Computed values

tetragonal AlGaSe$_{5}$ in I$\bar{4}$ (under 1.5 GPa pressure) was studied in DFT-r2SCAN, where its static dielectric constant κ equals 22.

Within DFT-HSE06, Ba2TlTaO6 in Fm-3m is found to have a theoretical minimum direct band gap of 4.179 eV.

trigonal Cd$_{6}$S$_{3}$SeTe$_{2}$ in P3m1 was studied in MGGAC, where its theoretical minimum direct band gap equals 0.919 eV.

Within DFT-HSE06, ZrNiCuSi2 in I-4m2 (-2.4% uniaxial strain along [100]) is found to have a theoretical band-gap energy of 0.0 eV.

Within DFT-r2SCAN, cubic Sc$_{6}$Al$_{2}$NO in Fm$\bar{3}$m is found to have a near-Fermi-level density of states (DOS, window half-width ≈ 0.2 eV) of 0.537 states/eV per atom.

β′-molybdenum(VI) oxide was studied in DFT-r2SCAN (remark: without LO-TO splitting), where its highest phonon wavenumber at q = 0 (without LO–TO splitting) equals 1029 cm⁻¹. Experimentally, MoO3 (α, orthorhombic, Pnma) has a highest zone-centre phonon of 995 cm⁻¹ (powder, Raman-active modes only, Raman scattering).

HfTiN2S in I4mm (-0.5% biaxial strain in the (001) plane) was studied in DFT-PBEsol, where its mean atomic volume equals 18 A^3/atom.

orthorhombic TaVGa$_{2}$ in Amm2 was studied in rev-vdW-DF2, where its mean atomic volume equals 15 A^3/atom.

Within r2SCAN+D3(BJ), 1T-tantalum ditelluride in P$\bar{3}$m1 (remark: without LO-TO splitting) is found to have a highest phonon wavenumber at q = 0 (without LO–TO splitting) of 220 cm⁻¹.

RbKTl2Ag4Te4 in C2/m was studied in SevenNet-l3i5 (machine-learned potential), where its mean atomic volume equals 33 A^3/atom.

Within DFT-PBEsol, trigonal WRhAl in P3$_{1}$12 is found to have a mean atomic volume of 14 A^3/atom.

Within SCAN, monoclinic lead metaniobate in C2/m (remark: doubtful: it includes the strain energy of another functional's geometry) is found to have a formation energy from the elements of -2.5 eV per atom.

Within DFT-r2SCAN, wurtzite CdS in P63mc (-1% uniaxial strain along [1-100]) (remark: without LO-TO splitting) is found to have a highest phonon wavenumber at q = 0 (without LO–TO splitting) of 298 cm⁻¹. In the lab, CdS (F-43m) shows a highest zone-centre phonon of 246 cm⁻¹ (film, 4.1 nm, 100 K, in situ resonant Raman).

trigonal In$_{3}$Ga$_{3}$S$_{3}$TeSe$_{2}$ in P31m was studied in vdW-DF3-opt1, where its CBM effective mass equals 0.15 m₀.

Within DFT (LDA), orthorhombic Ta$_{3}$TiW$_{4}$ in Cmmm is found to have a near-Fermi-level density of states (DOS, window half-width ≈ 0.2 eV) of 1.020 states/eV per atom.

Co7Al in Fm-3m (-0.75% uniaxial strain along [001]) was studied in DFT-PBEsol, where its softest optical mode frequency at q = 0 (negative if unstable) equals 94.67 cm⁻¹.

Within WC, tetragonal Li$_{2}$HgSiTe$_{4}$ in I$\bar{4}$2m is found to have a formation energy from the elements of -0.4 eV per atom.

Zn2SSe in P3m1 (-0.5% biaxial strain in the (0001) plane) was studied in OFR2, where its mean atomic volume equals 21 A^3/atom.

Within PET-OMAD-S (machine-learned potential), trigonal AlB$_{2}$P$_{3}$ in P3m1 (under 4 GPa pressure) (remark: without LO-TO splitting) is found to have a highest phonon wavenumber at q = 0 (without LO–TO splitting) of 762 cm⁻¹.

Within DFT-HSE06, trigonal SrSnSeO$_{6}$ in P312 is found to have a theoretical minimum direct band gap of 4.465 eV, a modulus of rigidity (Hill average) of 51.69 GPa, a Young's modulus (Voigt–Reuss–Hill average) of 133.5 GPa, an elastic stiffness coefficient c$_{11}$ of 247.8 GPa, an elastic stiffness coefficient c$_{12}$ of 116.8 GPa and an elastic stiffness coefficient c$_{13}$ of 50.92 GPa.

Within DFT-PBEsol, anatase TiO2 in I41/amd (remark: without LO-TO splitting) is found to have a highest phonon wavenumber at q = 0 (without LO–TO splitting) of 621 cm⁻¹. Experiment gives TiO2 (I41/amd) a highest zone-centre phonon of 639 cm⁻¹ (anatase, powder, Raman).

Within DFT-r2SCAN, B1 zirconium mononitride ((111) biaxial strain, ε = +1.5%) is found to have a lattice parameter a of 4.613 Å, a density ρ of 7.126 g/cc, an average nearest-neighbor distance ⟨d$_{NN}$⟩ of 2.306 Å, a minimum first-shell distance around N of 2.306 Å, a largest N–ligand distance in the first coordination shell of 2.306 Å and a strain component in the direction normal to (111) of -1.299 %. As measured, unstrained ZrN (Fm-3m) has a = 4.57 Å and a density of 7.1 g/cm³.

Within DFT-r2SCAN, CsKSe in R-3m is found to have a mean atomic volume of 44 A^3/atom.

Within r2SCAN+SOC, trigonal TaVN$_{2}$ in P321 is found to have a formation energy from the elements of -1.3 eV per atom.